Calculated properties

1. HfNbO₄ (No. 119): SevenNet-l3i5 (machine-learned potential) volume 14 A^3/atom
2. GaInSeTe (R3m), (0001)-plane biaxial strain: +1%: PBE+D3(BJ) volume 30 A^3/atom
3. AlScCdO$_{4}$ (R3m): MACE-MPA-0+D3(BJ) (machine-learned potential) volume 12 A^3/atom
4. Ni$_{7}$CoSiGe$_{7}$ (Cm), (100)-plane biaxial strain: +1.5%: PBEsol volume 13 A^3/atom
5. CeOS (F-43m): r2SCAN+D3(BJ) volume 19 A^3/atom
6. zinc-blende AlAs (F-43m), -1% biaxial strain in the (001) plane: PBE volume 23 A^3/atom [experimental value: unstrained AlAs (F-43m): volume 22.67 Å³/atom (diffraction)]
7. ordered W$_{0.75}$Mo$_{0.25}$Se$_{2}$ (Pmm2), (010)-plane biaxial strain: +1%: CHGNet 0.3.0+D3(BJ) (machine-learned potential) volume 20 A^3/atom
8. TiZrGe2 (Cmmm), at 5 GPa: r2SCAN volume 17 A^3/atom
9. hcp palladium (P6$_{3}$/mmc): LDA volume 14 A^3/atom [experimental value: Pd (Fm-3m): volume 14.71 Å³/atom (diffraction)]
10. ordered W$_{0.5}$Mo$_{0.5}$Co$_{3}$ (P-6m2), -1% uniaxial strain parallel to [0001]: PBE volume 11 A^3/atom
11. Pb$_{5}$C$_{4}$Ge (R3m), at 0.5 GPa: PBEsol volume 21 A^3/atom
12. gold, at 7.5 GPa: PBEsol volume 16 A^3/atom [experimental value: Au (Fm-3m) at ambient pressure: volume 16.88 Å³/atom (293 K, diffraction)]
13. PtHfTe$_{4}$ (P2/m): rVV10 volume 30 A^3/atom
14. In2Al2N3As (Cm): PBEsol volume 15 A^3/atom
15. cyclododecasulfur (sulfur): PET-OMAD-S+D3(BJ) (machine-learned potential) volume 22 A^3/atom [experimental value: volume 26.05 Å³/atom (diffraction)]
16. WB4 (Immm), -1.5% biaxial strain in the (001) plane: PBEsol volume 8 A^3/atom [experimental value: unstrained WB4 (P63/mmc): volume 7.42 Å³/atom (diffraction)]
17. rutile hafnium oxide (P4$_{2}$/mnm): MACE-MPA-0 (machine-learned potential) volume 13 A^3/atom [experimental value: HfO2 (P21/c): volume 11.53 Å³/atom (diffraction)]
18. TaLaSr$_{2}$O$_{6}$ (P4/mmm): PBEsol volume 16 A^3/atom
19. PdMg$_{4}$O$_{6}$ (R-3c): PBE volume 11 A^3/atom
20. Ge5SeTe4 (I4/mmm): PET-OMAD-S (machine-learned potential) volume 25 A^3/atom
21. NbHf$_{3}$S$_{8}$ (P2/m), +3% uniaxial strain parallel to [010]: PBE+D3(BJ) volume 21 A^3/atom
22. Mn3Co2PtGe6 (Cmmm): PBEsol volume 15 A^3/atom
23. beta-PdBi$_{2}$, -2.4% uniaxial strain parallel to [110]: PBE+D3(BJ) volume 24 A^3/atom [experimental value: unstrained PdBi2 (I4/mmm): volume 24.46 Å³/atom (diffraction)]
24. Sr₂MnCrO₆ (No. 123): PET-OMat-S (machine-learned potential) volume 12 A^3/atom